compound, symmetry, system, method, remark, result, experiment
monoclinic BaAgSbSe3(001) surface, P21/m, 9.0 Å thick film, HSE06, -, calculated energy gap 2.01 eV, -
tetragonal MgYSn2, P4/mmm, "Mg_Sn^{×}, 32-atom supercell", GGA-PBEsol, -, density of states within about 0.4 eV of the Fermi energy 0.479 states/eV per atom, -
trigonal HfZrCN, P3m1, "O_N (site 1 of 3), sublattice concentration 1/9", r2SCAN+D3(BJ)-ATM, -, density of states within about 0.4 eV of the Fermi energy 0.226 states/eV per atom, -
tetragonal FeCo3, I4/mmm, "O_i^{×}, 32-atom supercell", r²SCAN, -, density of states within about 0.4 eV of the Fermi energy 0.714 states/eV per atom; spin polarisation in the vicinity of the Fermi level -63.46 %; largest local magnetic moment (spin contribution) 2.930 μ_B, -
SrPdTe, I41md, "(110) surface, 4.7 Å film", r²SCAN, -, electron affinity χ 3.12 eV, -
ZrTiCu2Si4, P4mm, "neutral Si interstitial, 32-atom cell, from the pure elements", BLYP, doubtful: it includes the strain energy of another functional's geometry, formation energy 2.28 eV, -
hexagonal TaMoRh3Co3, P-6m2, "Co_Rh^{×}, 24-atom supercell", HSE06, doubtful, total magnetic moment per cell 15.97 μ_B, -
cubic Pd3Sb2S2, I213, "B_i^{×}, 28-atom supercell", HSE06, "doubtful: the cells may differ in a second way, such as a distortion that only some of them made, so their differences needn't come from the stated change", density of states within about 0.4 eV of the Fermi energy 0.266 states/eV per atom, -
hexagonal La6GaSn2(10-10) surface, P-62m, 7.1 Å thick film, r²SCAN, -, work function Φ 2.72 eV, -
trigonal In5GaSe6, P3m1, "Si_In (site 2 of 5), sublattice concentration 1/20", BEEF-vdW, -, substitution energy 1.58 eV, -
tetragonal AgCu2Al4(100) surface, I4mm, 5.5 Å thick film, GGA-PBEsol, "doubtful: the cells may differ in a second way, such as a distortion that only some of them made, so their differences needn't come from the stated change", work function Φ 4.07 eV, -
monoclinic CoAg3Cu2(100) surface, C2/m, 4.1 Å thick film, HSE12, doubtful: it includes the strain energy of another functional's geometry, γ_surf 1.07 J/m2, -
trigonal Li2BaMnV2O8, P-3, -, r²SCAN, -, largest local magnetic moment (spin contribution) 4.290 μ_B, -
ZrZn3, P63/mmc, "Sc substituting for Zr, 1 in 6", HSE06, -, density of states within about 0.4 eV of the Fermi energy 0.327 states/eV per atom, -
tetragonal TaV2W3, P4/mmm, "Re_W (next to 8 V and 6 W), sublattice concentration 1/12", AM05, -, density of states within about 0.4 eV of the Fermi energy 0.756 states/eV per atom, -
tetragonal ordered ZnS0.5Se0.25Te0.25, P-4m2, "V_S^{×}, 32-atom cell, chemical potentials of the pure elements", HSE06, -, formation energy 3.64 eV, -
zinc blende InAs, F-43m, "W_In, sublattice concentration 1/16", r²SCAN, -, unit-cell edge length a 6.093 Å; average distance from the dopant site to its 4 nearest neighbors 2.452 Å; lattice volume change on a per-atom basis -0.756 %, -
trigonal Ge3Se2Te, P3m1, "I_Se (site 1 of 2), sublattice concentration 1/8", r²SCAN, -, calculated largest eigenvalue gap in the neighborhood of the Fermi level 0.639 eV; calculated highest occupied to lowest unoccupied eigenvalue gap 0.000 eV, -
monoclinic As2Te5, C2/m, -, HSE06+D3(BJ), -, density of states within about 0.4 eV of the Fermi energy 0.111 states/eV per atom, -
orthorhombic Cu2GeS3(100) surface, Imm2, 7.5 Å thick film, r²SCAN, -, "calculated direct gap Eg,dir 0.333 eV", bulk Cu2GeS3 (Cc): band gap = 1.59 eV (exciton photoluminescence)
rhombohedral Lu2O3(0001) surface, R-3c, 4.9 Å thick film, HSE06, -, electron affinity χ 1.14 eV, Lu2O3 (Ia-3): electron affinity = 2 eV
tetragonal ordered MgS0.5Te0.5(110) surface, I-42d, 4.3 Å thick film, HSE06, -, γ_surf 0.36 J/m2, -
hexagonal ordered K2Mg0.5Cd0.5Sn(11-20) surface, P-6m2, 10.4 Å thick film, r²SCAN, -, mean distance to the closest neighbouring atom 3.176 Å; slab thickness d between the centres of the outermost atoms 8.745 Å; shortest nearest-neighbor distance 2.795 Å, -
Hg2Zn3Te5, R3m, "(11-20) surface, 4.4 Å film", GGA-PBEsol, -, γ_surf 0.20 J/m2, -